Cs2S2O8 (P21/c): calculated and measured properties

Density. Calculations give 3.45 g/cm³ with r²SCAN. Measurements give 3.47 g/cm³ (monoclinic).

Volume. Calculations give 18.36 Å³/atom with r²SCAN. Experiment gives 18.15 Å³/atom (diffraction).